B1WC gives Sc3GaO6 (No. 36) a calculated width of the largest electronic gap close to EF of 5.581 eV and a calculated energy separation between the highest filled and lowest empty states of 5.581 eV.
HSE06 gives FePt3Ga (No. 15) (remark: doubtful: it includes the strain energy of another functional's geometry) a formation energy of -0.62 eV/atom.
r2SCAN predicts that the (100) surface plane of Ta3Mo (No. 51) (9.2 Å thick film) has a surface energy σ of 2.68 J/m2.
HLE17 predicts that PbGeGa2F10 (C2) has a calculated band gap of 4.83 eV.
rVV10 predicts that substitutional vanadium on the molybdenum site (site 2 of 3) in TaMo3Se6Te2 (No. 156) (substituted fraction x = 1/9) has a substitution energy of -0.04 eV.
LDA predicts that a sheet of Ge2SSe has an ionisation energy of 4.65 eV.
Measurements on undoped Bi2Te2S (R-3m) find a band gap of 0.22 eV (polycrystal, from the Seebeck coefficient against temperature). HSE06+D3(BJ) predicts that substitutional magnesium on the bismuth site (MgBi) in tetradymite (Bi2Te2S) (substituted fraction x = 1/14) has a calculated width of the largest electronic gap close to EF of 0.671 eV and a calculated energy separation between the highest filled and lowest empty states of 0.000 eV.
HSE06 gives the (001) surface plane of Ru4Ni (No. 71) (13.1 Å thick film) a calculated band gap of 0.00 eV.
r2SCAN predicts that Mo substituting for Zr (3-fold site) in Zr3GeN2 (P63/mmc) (1 in 18) has a unit-cell edge length a of 3.230 Å, a c of 19.05 Å, an avg. dopant–NN distance (3 neighbors) of 2.259 Å and a change in cell volume per atom of -1.126 %.
r2SCAN gives Pb2SnMgTeS3 (No. 2) a harmonic mean of the directional hole effective masses of 0.244 m_0.
LDA predicts that AgCu2MnSe4 (I-42m) (remark: doubtful: it includes the strain energy of another functional's geometry) has a formation energy of -0.15 eV/atom.
SOGGA predicts that BaAu3Ge (P4/nmm) has a density of states within about 0.4 eV of the Fermi energy of 0.377 states/eV per atom.